DFT-LDA gives a neutral Vac_Al center (next to 2 As and 2 Sb) in orthorhombic ordered In₀.₅Al₀.₅As₀.₃₇₅Sb₀.₆₂₅ (Fmm2, no. 42) (32-atom cell, chemical potentials of the pure elements) (remark: doubtful: it includes the strain energy of another functional's geometry) a formation energy E_f of 3.0 eV.
WC predicts that Si substituting for Al (site 1 of 3) in Sr2MgAu3Al4 (C222) (1 in 12) (remark: doubtful: it includes the strain energy of another functional's geometry) has an energy of substitution of 0.4 eV.
r2SCAN meta-GGA gives the (010) monoclinic BeZn₃SeTe₃ surface (Cm, no. 8) (4.1 Å thin film) a conduction band minimum below the vacuum level of 2.7 eV.
SG4 predicts that a Bi_Cd center (site 1 of 2) in monoclinic ordered Cd₀.₅Hg₀.₅S₀.₅Se₀.₅ (Pm, no. 6) (on 1 of 8 sublattice sites) (remark: doubtful: it includes the strain energy of another functional's geometry) has an energy of substitution of 1.6 eV.
DFT (PBEsol) predicts that the (110) cubic Hf₂MnRh surface (Fm3̄m, no. 225) (9.0 Å thin film) has a surface energy σ of 2.3 J/m².
TASK gives the (110) wolframite-type magnesium molybdate surface (10.9 Å thin film) a calculated band-gap energy of 3.6 eV. As measured, bulk MgMoO4 (C2/m) has a band gap of 4.97 eV (single crystal, optical absorption edge).
HSE06 hybrid DFT predicts that a Be_Bi center in rhombohedral bismuth (on 1 of 32 sublattice sites) (remark: doubtful) has an energy of substitution of 1.8 eV.
DFT (PBEsol) predicts that the (001) cubic BaCuSi surface (P2₁3, no. 198) (6.5 Å thin film) has a work function Φ of 3.0 eV.
DFT (PBEsol) predicts that the (001) surface plane of tetragonal CrBr₂ (chromium(II) bromide) (P4₂/mnm, no. 136) (3.7 Å thin film) has a work function Φ of 4.8 eV.
r2SCAN meta-GGA gives a neutral Vac_O center (4-fold site) in orthorhombic MnPt₃O₆ (Cmmm, no. 65) (30-atom cell, chemical potentials of the pure elements) (remark: not the ground state) a formation energy E_f of 2.9 eV.
HSE06 hybrid DFT predicts that La3ZnN (R-3c) (remark: doubtful: it includes the strain energy of another functional's geometry) has a ΔE_f of -0.7 eV atom⁻¹.
HSE06 hybrid DFT gives a neutral Vac_Ag center (site 1 of 2) in trigonal Ba₂Ag (P31m, no. 157) (supercell size: 27 atoms) an electronic DOS in a window of about ±0.4 eV centered on the Fermi energy of 0.929 states/eV per atom.
r2SCAN meta-GGA predicts that a Lu_Ba center (site 1 of 2) in trigonal Ba₃TiSn₂O₉ (P3̄m1, no. 164) (on 1 of 6 sublattice sites) has a cell parameter a of 5.789 Å, a lattice parameter c of 7.076 Å, an average nearest-neighbor distance at the 12-coordinate dopant site of 2.783 Å and a relative variation of the volume per atom of 0.018 %.
r²SCAN+rVV10 gives orthorhombic CrMoAs₂ (Pmc2₁, no. 26) a mean atomic volume of 15 A^3/atom.
HSE06 hybrid DFT gives orthorhombic Cd₃Se₂S (F222, no. 22) a calculated band-gap energy of 1.7 eV.
DD-RSH-CAM gives Te substituting for Se (next to 3 Zr) in ZrSn3S6Se2 (P3m1) (1 in 6) a calculated maximum gap around the Fermi energy of 0.995 eV and a calculated HOMO-LUMO gap of 0.995 eV.
r2SCAN meta-GGA predicts that a Ti_Ca center in hexagonal CaCo₃Ga₂ (P6/mmm, no. 191) (on 1 of 6 sublattice sites) (remark: doubtful) has an electronic DOS in a window of about ±0.4 eV centered on the Fermi energy of 0.673 states/eV per atom, a spin polarization P close to the Fermi level of -41.71 %, a total magnetization of the cell of 24.82 μ_B and a highest spin moment of any atom of 1.783 μ_B.
SOGGA11 predicts that a P_B center in AlB2-type scandium diboride (on 1 of 16 sublattice sites) has an electronic DOS in a window of about ±0.4 eV centered on the Fermi energy of 0.296 states/eV per atom.
HSE06 hybrid DFT predicts that a Mn_Mo center in cubic V₂MoCr (Fm3̄m, no. 225) (on 1 of 8 sublattice sites) has an electronic DOS in a window of about ±0.4 eV centered on the Fermi energy of 0.687 states/eV per atom.
HSE06 hybrid DFT gives a Si_Be center in B3 beryllium sulfide (on 1 of 27 sublattice sites) a calculated maximum gap around the Fermi energy of 2.355 eV and a calculated HOMO-LUMO gap of 0.888 eV. Measurements on undoped BeS (F-43m) find a band gap of 5.5 eV.
PBEsol+D3(BJ) predicts that a Mg_In center in monoclinic InGaSe₃ (P2₁/m, no. 11) (on 1 of 8 sublattice sites) (remark: doubtful: it includes the strain energy of another functional's geometry) has an energy of substitution of -0.8 eV.
PET-OMat-S (machine-learned potential) predicts that the (10-11) surface of Mn3Ge2 (R-3m) (16.8 Å film) has a surface energy σ of 1.5 J/m².
DFT-LDA gives the (100) monoclinic LiVF₆ surface (C2/m, no. 12) (11.3 Å thin film) an IP of 10.0 eV.
r2SCAN meta-GGA predicts that a neutral Vac_Sb center in rhombohedral Cs₄RbCuSb₂ (R3̄m, no. 166) (supercell size: 32 atoms) has a calculated maximum gap around the Fermi energy of 0.751 eV and a calculated HOMO-LUMO gap of 0.000 eV.
r2SCAN meta-GGA predicts that the (10-10) surface of TiNbGe (P-62m) (11.9 Å film) has a mean nearest-neighbor separation of 2.605 Å, a slab thickness d between the centres of the outermost atoms of 10.34 Å and a smallest interatomic separation of 2.523 Å.
DFT (PBEsol) predicts that the (001) surface of Ta2V2C3 (C2/m) (14.9 Å film) has a surface energy σ of 2.6 J/m².
DFT (PBEsol) predicts that tetragonal Hf₂Ni₂Sn (P4₂/mnm, no. 136) has an electronic DOS in a window of about ±0.4 eV centered on the Fermi energy of 0.470 states/eV per atom.
BEEF-vdW predicts that the (110) surface of Sr2Ca (I4/mmm) (14.5 Å film) has an electronic DOS in a window of about ±0.2 eV centered on the Fermi energy of 1.363 states/eV per atom.
r²SCAN+rVV10 predicts that monoclinic PtNiZn₃ (C2/c, no. 15) has an electronic DOS in a window of about ±0.2 eV centered on the Fermi energy of 0.281 states/eV per atom.
r2SCAN meta-GGA predicts that a Sc_Mo center in beta-molybdenum diboride (on 1 of 8 sublattice sites) has an energy of substitution of -0.7 eV.
HSE06 hybrid DFT predicts that the (110) surface of Sc3Ru2Al (P4/mmm) (9.1 Å film) has a work function Φ of 4.0 eV.
DFT (PBEsol) predicts that a F_O center (2-fold site) in tetragonal MnHfAs₂O₈ (I4̄m2, no. 119) (on 1 of 24 sublattice sites) (remark: not the ground state) has a total magnetization of the cell of 14 μ_B and a highest spin moment of any atom of 4.128 μ_B.